First-principles data

compound & space group & case & measured & functional & result \\
\hline
ordered Si0.5Ge0.5 & P3m1 & - & - & DFT (PBEsol) & a 3.932 Å; c 9.610 Å; ρ 3.898 g/cm3; average nearest-neighbor distance 2.386 Å; shortest center-to-vertex distance in the Si coordination polyhedron 2.346 Å; maximum first-shell bond length around silicon 2.408 Å \\
WVS4 & - & 2D sheet & - & DFT (PBE) & a 3.191 Å; lattice parameter b 5.540 Å; average nearest-neighbor distance 2.378 Å; vertical height h between the lowest and highest atoms 3.052 Å \\
Ga3PAsSb & Cm & - & - & DFT (PBEsol) & a 13.44 Å; lattice parameter b 4.054 Å; c 5.734 Å; ρ 5.133 g/cm3; average nearest-neighbor distance 2.422 Å; conventional-cell β 115.2 degrees \\
ordered Ta0.5Nb0.5N & Pm & - & - & DFT (PBE) & a 5.912 Å; lattice parameter b 2.891 Å; c 7.822 Å; ρ 11.45 g/cm3; average nearest-neighbor distance 2.228 Å; conventional-cell β 100.9 degrees \\
CrNbTe4 & - & 2D sheet & - & DFT (PBE) & a 3.700 Å; lattice parameter b 6.349 Å; average nearest-neighbor distance 2.733 Å; vertical height h between the lowest and highest atoms 3.586 Å; shortest center-to-vertex distance in the Cr coordination polyhedron 2.720 Å; maximum first-shell bond length around chromium 2.722 Å \\
2H-silicon carbide & P6_3mc & -3% uniaxial strain along [1-100] & unstrained SiC (2H (wurtzite), P63mc): a = 3.08, c = 5.05 Å; unstrained SiC (2H wurtzite, P63mc): density 3.2 g/cm³ (single crystal, X-ray density, X-ray diffraction) & DFT (PBE) & a 3.028 Å; c 5.084 Å; ρ 3.240 g/cm3; average nearest-neighbor distance 1.864 Å; shortest center-to-vertex distance in the Si coordination polyhedron 1.864 Å; maximum first-shell bond length around silicon 1.903 Å \\
ordered Hf0.5Zr0.5NF & P-4m2 & - & - & DFT (PBEsol) & a 3.625 Å; c 5.129 Å; ρ 8.271 g/cm3; average nearest-neighbor distance 2.213 Å; shortest center-to-vertex distance in the N coordination polyhedron 2.219 Å; maximum first-shell bond length around nitrogen 2.222 Å \\
MgSc2C2 & P-6m2 & +0.5% biaxial strain in the (0001) plane & - & DFT (PBE) & a 3.664 Å; c 6.829 Å; ρ 2.891 g/cm3; average nearest-neighbor distance 2.204 Å; shortest center-to-vertex distance in the Sc coordination polyhedron 2.167 Å; maximum first-shell bond length around scandium 2.496 Å \\
ordered In0.8Ga0.2Sb & R3m & - & - & DFT (PBE) & a 4.636 Å; c 56.78 Å; ρ 5.363 g/cm3; average nearest-neighbor distance 2.817 Å; shortest center-to-vertex distance in the Ga coordination polyhedron 2.702 Å; maximum first-shell bond length around gallium 2.792 Å \\
InAl3O6 & R3 & - & - & DFT (PBE) & a 5.005 Å; c 13.46 Å; ρ 4.976 g/cm3; average nearest-neighbor distance 1.912 Å; shortest center-to-vertex distance in the Al coordination polyhedron 1.879 Å; maximum first-shell bond length around aluminum 2.035 Å \\
ordered Hf0.5Zr0.5N & C2/m & -3.6% uniaxial strain along [010] & - & DFT (PBE) & a 10.33 Å; lattice parameter b 3.267 Å; c 5.656 Å; ρ 10.52 g/cm3; average nearest-neighbor distance 2.241 Å; shortest center-to-vertex distance in the Zr coordination polyhedron 2.259 Å \\
anti-Ruddlesden-Popper Ca4Sb2O & - & - & a = 4.677, c = 16.342 Å (diffraction) & DFT (PBEsol) & a 4.649 Å; c 16.14 Å; ρ 3.997 g/cm3; average nearest-neighbor distance 2.658 Å; shortest center-to-vertex distance in the Sb coordination polyhedron 3.157 Å; maximum first-shell bond length around antimony 3.313 Å \\
MoReS4 & P-6m2 & at 2 GPa & - & PBE+D3(BJ) & a 3.113 Å; c 11.73 Å; ρ 6.924 g/cm3; average nearest-neighbor distance 2.393 Å \\
InOF & Fddd & +1.5% biaxial strain in the (010) plane & InOF (Fddd): a = 7.039, b = 8.356, c = 10.186 Å (diffraction, on the paper's own axes); unstrained InOF (Fddd): density 6.6 g/cm³ & DFT (PBE) & a 7.248 Å; lattice parameter b 8.349 Å; c 10.48 Å; ρ 6.278 g/cm3; average nearest-neighbor distance 2.169 Å; shortest center-to-vertex distance in the F coordination polyhedron 2.153 Å \\
LaNiGa2 & Cmmm & at 9 GPa & - & r2SCAN meta-GGA & a 4.114 Å; lattice parameter b 17.19 Å; c 4.102 Å; ρ 7.719 g/cm3; average nearest-neighbor distance 2.565 Å; shortest center-to-vertex distance in the La coordination polyhedron 3.135 Å \\
NbW5 & Cmmm & at 6 GPa & - & DFT (PBEsol) & a 3.147 Å; lattice parameter b 4.452 Å; c 13.39 Å; ρ 17.92 g/cm3; average nearest-neighbor distance 2.709 Å; shortest center-to-vertex distance in the W coordination polyhedron 2.704 Å \\
ScTaPd6 & P4/mmm & +3% uniaxial strain along [001] & - & DFT (PBEsol) & a 3.888 Å; c 8.098 Å; ρ 11.72 g/cm3; average nearest-neighbor distance 2.749 Å; shortest center-to-vertex distance in the Sc coordination polyhedron 2.749 Å; maximum first-shell bond length around scandium 2.853 Å \\
InGaZnO4 (IGZO) & R3m & +0.75% biaxial strain in the (0001) plane & InGaZnO4 (amorphous): density 5.9 g/cm³ (film, X-ray reflectivity) & DFT (PBE) & a 3.381 Å; c 25.93 Å; ρ 6.092 g/cm3; average nearest-neighbor distance 2.012 Å; shortest center-to-vertex distance in the O coordination polyhedron 1.952 Å; maximum first-shell bond length around oxygen 2.227 Å \\
ordered Si0.125Ge0.875 & Amm2 & +2% uniaxial strain along [010] & - & DFT (PBE) & a 4.051 Å; lattice parameter b 8.271 Å; c 11.36 Å; ρ 4.682 g/cm3; average nearest-neighbor distance 2.477 Å; shortest center-to-vertex distance in the Ge coordination polyhedron 2.462 Å \\
bcc indium & - & +1% uniaxial strain along [111] & unstrained In (distorted ccp, I4/mmm): density 7.31 g/cm³ & DFT (PBE) & a 3.797 Å; ρ 6.965 g/cm3; average nearest-neighbor distance 3.278 Å; shortest center-to-vertex distance in the In coordination polyhedron 3.278 Å; maximum first-shell bond length around indium 3.319 Å; mean lateral strain ε_lat -0.384 % \\
ordered Ge0.5Sn0.5BrI & R3m & +1.2% uniaxial strain along [1-100] & - & rev-vdW-DF2 & a 4.289 Å; c 39.76 Å; ρ 4.794 g/cm3; average nearest-neighbor distance 2.992 Å; shortest center-to-vertex distance in the I coordination polyhedron 3.021 Å; maximum first-shell bond length around iodine 3.172 Å \\
ordered Ta0.75Nb0.25Co2 & R3m & - & - & DFT (PBE) & a 4.752 Å; c 23.28 Å; ρ 12.12 g/cm3; average nearest-neighbor distance 2.504 Å; shortest center-to-vertex distance in the Nb coordination polyhedron 2.778 Å; maximum first-shell bond length around niobium 2.904 Å \\
HfZr2Nb2N5 & R3m & at 8 GPa & - & r2SCAN meta-GGA & a 3.158 Å; c 38.62 Å; ρ 9.212 g/cm3; average nearest-neighbor distance 2.219 Å; shortest center-to-vertex distance in the Hf coordination polyhedron 2.202 Å; maximum first-shell bond length around hafnium 2.229 Å \\
ordered NaPbCl1.5I1.5 & P-4m2 & at 2 GPa & - & DFT (PBE) & a 5.542 Å; ρ 4.065 g/cm3; average nearest-neighbor distance 3.062 Å; shortest center-to-vertex distance in the I coordination polyhedron 3.024 Å; maximum first-shell bond length around iodine 3.919 Å; ΔV/V -9.385 % \\
ordered Ga0.6Al0.4As0.6Sb0.4 & R3m & - & - & DFT (PBEsol) & a 4.144 Å; c 50.88 Å; ρ 4.814 g/cm3; average nearest-neighbor distance 2.496 Å \\
K2BaGeO4 & I-4 & - & - & DFT (PBEsol) & a 5.887 Å; c 9.208 Å; ρ 3.665 g/cm3; average nearest-neighbor distance 2.103 Å; shortest center-to-vertex distance in the Ge coordination polyhedron 1.782 Å; maximum first-shell bond length around germanium 1.782 Å \\
WTi3CN3 & P3m1 & +1.5% uniaxial strain along [11-20] & - & DFT (PBE) & a 2.935 Å; c 10.94 Å; ρ 7.694 g/cm3; average nearest-neighbor distance 2.134 Å; shortest center-to-vertex distance in the C coordination polyhedron 2.107 Å; maximum first-shell bond length around carbon 2.196 Å \\
PbBi2Te4 & - & 2D sheet & - & DFT (PBEsol) & a 4.393 Å; average nearest-neighbor distance 3.107 Å; vertical height h between the lowest and highest atoms 11.26 Å \\
GeSi2N4 & P2_1/m & -0.8% uniaxial strain along [010] & - & DFT (PBEsol) & a 7.755 Å; lattice parameter b 2.941 Å; c 7.786 Å; ρ 3.978 g/cm3; average nearest-neighbor distance 1.747 Å; shortest center-to-vertex distance in the N coordination polyhedron 1.732 Å \\
ordered Mg0.5Zn0.5O & Cm & +3% biaxial strain in the (001) plane & - & DFT (PBEsol) & a 12.06 Å; lattice parameter b 3.368 Å; c 5.498 Å; ρ 4.159 g/cm3; average nearest-neighbor distance 1.985 Å; shortest center-to-vertex distance in the O coordination polyhedron 1.977 Å \\
ScSe & P-3m1 & +2% biaxial strain in the (0001) plane & - & PBE+D3(BJ) & a 3.834 Å; c 20.97 Å; ρ 4.626 g/cm3; average nearest-neighbor distance 2.668 Å; shortest center-to-vertex distance in the Se coordination polyhedron 2.602 Å; maximum first-shell bond length around selenium 2.818 Å \\
SbBN2 & P-3m1 & - & - & rev-vdW-DF2 & a 2.861 Å; c 15.85 Å; ρ 4.745 g/cm3; average nearest-neighbor distance 1.843 Å \\